According to DFT-r2SCAN, a neutral Cd monovacancy (VCd) (site 2 of 5) in Cd₅STe₄ in Cm, No. 8 (relative to the pure elements, supercell of 30 atoms) has a ΔE_f of 3.2 eV.

At the DFT-PBEsol level, a substitutional In impurity at the Hg site (InHg) (site 3 of 5) in Cd₂Hg₅Te₇ (cadmium mercury telluride) in R3m, No. 160 (20% In substitution) shows a lattice parameter a of 4.653 Å, a mean dopant-site bond length (CN = 4) of 2.885 Å and a ΔV_atom/V_atom of 2.352 %.

At the PET-MAD-S 1.6 (machine-learned potential) level, BaSiGe in I4₁md, No. 109 shows a G_VRH of 24.57 GPa, a Young's modulus (Voigt–Reuss–Hill average) of 61.75 GPa, an ω_max(Γ) of the simulation cell of 338.4 1/cm and a formation energy referenced to the I41/amd phases of BaGe₂ and BaSi₂ of 5.423 meV/atom.

At the SevenNet-0 (machine-learned potential) level, the (11-20) surface of Zn5SSe2Te2 in R3m (8.3 Å film) shows a surface energy of 0.2 J/m².

At the PET-OMAD-S (machine-learned potential) level, the (010) face of Sc₃AlN₄ (scandium aluminum nitride) in C2/m, No. 12 (slab thickness = 4.6 Å) shows a surface energy of 3.0 J/m².

At the PET-MAD-S 1.6 (machine-learned potential) level, MgGeP2 in I-42d shows an ω_max(Γ) of the simulation cell of 377.8 1/cm.

At the PBE+D3(BJ) level, PdPtTe₂ (palladium platinum telluride) in R3m, No. 160 shows a density of electronic states g(E) within roughly 0.4 eV on either side of the Fermi level of 0.480 states/eV per atom.

According to WC, a neutral Zr vacancy (site 2 of 2) in Zr4WC5 in R-3m (30-atom cell, from the pure elements) (remark: doubtful: it includes the strain energy of another functional's geometry) has a ΔE_f of 9.5 eV.

At the DFT-PBEsol level, ZnCd₃O₄ (zinc cadmium oxide) in Pm-3m, No. 221 shows a cell volume per atom of 12 A^3/atom.

At the r2SCAN+D3(BJ)-ATM level, Ti₂TaVO₈ (titanium tantalum vanadium oxide) in P1, No. 1 (remark: doubtful: it includes the strain energy of another functional's geometry) shows a formation energy referenced to the Pc phases of TiVO₄ and TiTaO₄ of -75.08 meV/atom.

At the BKS (force field) level, orthorhombic tridymite (SiO₂) in C222₁, No. 20 shows a cell volume per atom of 15 A^3/atom. Measurements on it find a volume of 15.08 Å³/atom (diffraction).

According to DFT-PBE, the (110) face of B1 ZnO (slab thickness = 9.1 Å) (remark: doubtful: it includes the strain energy of another functional's geometry) has a surface energy of 1.3 J/m².

According to DFT-r2SCAN, TaNbC (tantalum niobium carbide) in P3m1, No. 156 (remark: doubtful) has a mean carrier speed at the Fermi energy of 3.758 10⁵ m/s.

At the DFT-PBE level, a substitutional W impurity at the Mo site (WMo) (site 2 of 2) in TiMo₂RuN₂ (titanium molybdenum ruthenium nitride) in Imm2, No. 44 (25% W substitution) shows a density of electronic states g(E) within roughly 0.4 eV on either side of the Fermi level of 0.546 states/eV per atom.

At the rev-vdW-DF2 level, PdSeO₃ in P2₁/m, No. 11 shows a lattice parameter a of 3.882 Å, a unit cell dimension b of 6.443 Å, a lattice constant c of 6.056 Å, a crystal density of 5.139 g/cc, a mean nearest-neighbour distance of 1.810 Å and a conventional-cell β of 95.29 deg. Measurements on PdSeO3 (P21/m) find a = 3.888, b = 6.417, c = 6.105 Å (single crystal, 193 K, single-crystal X-ray diffraction, on the paper's own axes).

According to PET-OMAD-S (machine-learned potential), Li₄Ag₂PbBi intermetallic in R3m, No. 160 has a softest optical mode frequency at q = 0 (negative if unstable) of 34.43 1/cm.

According to DFT-r2SCAN, a neutral Mg self-interstitial (Mgᵢ) in SrMg₂Bi₂ intermetallic in P-3m1, No. 164 (supercell size: 30 atoms) (remark: doubtful) has a theoretical maximum gap around the Fermi energy of 0.507 eV.

At the rev-vdW-DF2 level, neutral antisite Te on the Se sublattice (TeSe) in W₂SeTe₃ in P3m1, No. 156 (supercell size: 24 atoms) shows an average outward movement of the atoms coordinating the defect site of 0.058 Å and a maximum atomic displacement in the host lattice of 0.058 Å.

According to DFT (LDA), a neutral Sc monovacancy (VSc) in ScAuGe (scandium gold germanide) in P6₃mc, No. 186 (supercell size: 36 atoms) has a density of electronic states g(E) within roughly 0.4 eV on either side of the Fermi level of 0.262 states/eV per atom.

According to DFT (LDA), CoNiGeSi in Pmc2₁, No. 26 has a cell volume per atom of 12 A^3/atom.

At the DFT-r2SCAN level, Bi₂FeRuO₆ (bismuth iron ruthenium oxide) in R3, No. 146 (remark: doubtful: it includes the strain energy of another functional's geometry) shows an E_f of -1.3 eV atom⁻¹.

According to WC, a neutral Ge monovacancy (VGe) (site 1 of 2) in BaSrRh₄Ge₄ (barium strontium rhodium germanide) in C2/m, No. 12 (supercell size: 30 atoms) has a density of electronic states g(E) within roughly 0.4 eV on either side of the Fermi level of 0.373 states/eV per atom.

According to PET-OMAD-S (machine-learned potential), Ru₂GeSi in P2₁, No. 4 has an E_f of -0.5 eV atom⁻¹.

According to r2SCAN+D3(BJ), the (110) surface of IrO2 in P42/mnm (12.6 Å film) has a density of electronic states g(E) within roughly 0.2 eV on either side of the Fermi level of 0.539 states/eV per atom.